{"formula": "Br6 Ir1 Na1 Rb2(101̄0) surface", "sg": "P3̄m1, #164", "case": "12.7 Å slab", "xc": "HSE06", "surface energy σ [J/m2]": 0.08}
{"formula": "As1 Ga2 In2 Sb3", "sg": "Pm, #6", "case": "phosphorus-on-antimony substitution (site 3 of 3), 1/12 substitution", "xc": "HSE06", "theoretical energy separation between the highest filled and lowest empty states [eV]": 0.043}
{"formula": "In1 Mg2 Rh3", "sg": "Cmmm, #65", "xc": "PBEsol", "Debye characteristic temperature from elastic data [K]": 394.7}
{"formula": "H4 N2 Sr1", "sg": "Fddd, #70", "case": "rubidium-on-strontium substitution, 1/4 substitution", "xc": "PBEsol", "remark": "doubtful: it relaxed to a cell whose proportions differ from the given one's by over 8%", "cell spin magnetic moment [Bohr magnetons]": 1, "maximum local spin moment [Bohr magnetons]": 0.056}
{"formula": "SrCu2GeS4", "sg": "P3221", "case": "neutral H interstitial, 24-atom cell", "measured": "undoped SrCu2GeS4 (trigonal): band gap 2.8 eV", "xc": "HSE06", "theoretical largest energy gap near the Fermi level [eV]": 1.862, "theoretical energy separation between the highest filled and lowest empty states [eV]": 0.372, "cell spin magnetic moment [Bohr magnetons]": 1, "maximum local spin moment [Bohr magnetons]": 0.221}
{"formula": "Co2 Ni1 Si3", "sg": "P3̄m1, #164", "xc": "r2SCAN", "DOS within ~0.2 eV of EF [states/eV per atom]": 0.424}
{"formula": "Ca2 Pt1 Rh3", "sg": "R3̄m, #166", "case": "strontium-on-calcium substitution, 1/8 substitution", "xc": "MS0", "remark": "doubtful: it includes the strain energy of another functional's geometry", "substitutional energy [eV]": 0.60}
{"formula": "Cr1 Ni5(101̄0) surface", "sg": "P6̄2m, #189", "case": "3.7 Å slab", "xc": "PBEsol", "workfunction [eV]": 4.69}
{"formula": "YbRu2Ge2", "sg": "I4/mmm", "case": "Fe substituting for Ru, 1 in 10", "xc": "PBEsol", "remark": "doubtful", "DOS within ~0.4 eV of EF [states/eV per atom]": 3.089, "cell spin magnetic moment [Bohr magnetons]": 2.224}
{"formula": "ordered ZnS₀.₈Te₀.₂(100) surface", "sg": "I4̄, #82", "case": "17.4 Å slab", "xc": "MACE-MPA-0 (machine-learned potential)", "surface energy σ [J/m2]": 0.75}
{"formula": "delafossite AgAlO₂", "sg": "R3̄m, #166", "case": "tellurium-on-silver substitution, with 25% tellurium", "measured": "undoped AgAlO2 (3-layer polytype, R-3m): band gap 3.2 eV (powder, diffuse reflectance)", "xc": "WC", "theoretical largest energy gap near the Fermi level [eV]": 1.095, "theoretical energy separation between the highest filled and lowest empty states [eV]": 0.000}
{"formula": "Ag2 C1 O3", "sg": "P6̄, #174", "case": "silicon-on-carbon substitution (site 1 of 3), 1/6 substitution", "measured": "undoped Ag2 C1 O3 (monoclinic, P21/m): band gap 2.5 eV", "xc": "HSE06", "theoretical largest energy gap near the Fermi level [eV]": 1.526, "theoretical energy separation between the highest filled and lowest empty states [eV]": 1.526}
{"formula": "Ta3V", "sg": "Fm-3m", "case": "(110) surface, 9.1 Å film", "xc": "MACE-MPA-0 (machine-learned potential)", "surface energy σ [J/m2]": 2.19}
{"formula": "C3 Hf4 N1(110) surface", "sg": "P4/mmm, #123", "case": "11.4 Å slab", "xc": "PBEsol", "DOS within ~0.2 eV of EF [states/eV per atom]": 0.163}
{"formula": "Ga1 Mg1 N3 Sn1", "sg": "Cc, #9", "xc": "MS-B86bl", "theoretical largest energy gap near the Fermi level [eV]": 1.414, "theoretical energy separation between the highest filled and lowest empty states [eV]": 1.414}
{"formula": "FeAl3Si2", "sg": "Pbcn", "case": "Ga substituting for Si, 1 in 8", "xc": "TASK", "DOS within ~0.4 eV of EF [states/eV per atom]": 0.227}
{"formula": "Ag2 Ba1 Ga1 Sn1(100) surface", "sg": "P4/nmm, #129", "case": "4.7 Å slab", "xc": "PBEsol", "DOS within ~0.2 eV of EF [states/eV per atom]": 0.527}
{"formula": "O5 Sc2 Zn2(101̄0) surface", "sg": "P3̄m1, #164", "case": "11.0 Å slab", "xc": "r2SCAN+D3(BJ)-ATM", "conduction band minimum below the vacuum level [eV]": 3.35}
{"formula": "Cd2 Hg1 Te4 Zn1", "sg": "P4̄2m, #111", "case": "antimony-on-mercury substitution, 1/4 substitution", "xc": "r2SCAN", "cell parameter a [angstrom]": 6.567, "cell length c [angstrom]": 6.310, "average bond length at the dopant site (4 nearest neighbors) [angstrom]": 3.017, "ΔV/V (per-atom volumes) [%]": 1.492}
{"formula": "BaSrYTaO6", "sg": "I-4", "xc": "mBJ", "average electron effective mass [m_e]": 0.91}
{"formula": "SrZn2InGa", "sg": "I4mm", "case": "(100) surface, 4.4 Å film", "xc": "LDA", "DOS within ~0.2 eV of EF [states/eV per atom]": 0.619}
{"formula": "Ba3LaTi4O12", "sg": "P4/mmm", "case": "Sr substituting for Ba (site 2 of 3), 1 in 6", "xc": "HSE06", "remark": "doubtful: it includes the strain energy of another functional's geometry", "substitutional energy [eV]": -0.36}
{"formula": "Mo1 V4(0001) surface", "sg": "R3̄m, #166", "case": "4.3 Å slab", "xc": "r2SCAN+SOC", "surface energy σ [J/m2]": 2.99}
{"formula": "Ag3 Cu1 Li4 O8 Sr4", "sg": "Pm, #6", "xc": "PBEsol", "formation energy per atom [eV/atom]": -1.65}
{"formula": "Ag1 Ca1 La1 Mg1", "sg": "P4mm, #99", "xc": "r2SCAN", "DOS within ~0.4 eV of EF [states/eV per atom]": 0.816}
{"formula": "NbC", "sg": "P63/mmc", "xc": "rev-vdW-DF2", "DOS within ~0.4 eV of EF [states/eV per atom]": 0.389}
{"formula": "Mo3 Ti1", "sg": "Cmmm, #65", "xc": "WC+SOC", "DOS within ~0.2 eV of EF [states/eV per atom]": 0.896, "average band velocity magnitude at EF [10⁵ m/s]": 4.323}
{"formula": "MnAl", "sg": "Pm-3m", "case": "Ti substituting for Mn, 1 in 16", "xc": "r2SCAN", "DOS within ~0.4 eV of EF [states/eV per atom]": 0.516, "DOS spin polarization near EF [%]": -35.43, "maximum local spin moment [Bohr magnetons]": 3.465}
{"formula": "Ag8 Pd3(001) surface", "sg": "C2/m, #12", "case": "9.8 Å slab", "xc": "WC", "DOS within ~0.2 eV of EF [states/eV per atom]": 0.309}
{"formula": "Ge2SbS3", "sg": "P21/m", "xc": "r2SCAN+rVV10", "cell parameter a [angstrom]": 7.526, "lattice parameter b [angstrom]": 3.563, "cell length c [angstrom]": 10.54, "crystallographic density Dx [g cm⁻³]": 4.267, "average nearest-neighbor distance [angstrom]": 2.404, "β (conventional cell) [°]": 90.71}
{"formula": "Mo3 N5 Nb2", "sg": "P6̄m2, #187", "case": "neutral missing molybdenum atom (site 2 of 2), 40-atom cell, chemical potentials of the pure elements", "xc": "HSE06", "remark": "doubtful: it includes the strain energy of another functional's geometry", "energy of formation [eV]": 0.51}
{"formula": "Ca1 Cu1 Ga1 Pd1(112̄0) surface", "sg": "R3m, #160", "case": "4.3 Å slab", "xc": "r2SCAN", "DOS within ~0.2 eV of EF [states/eV per atom]": 0.266}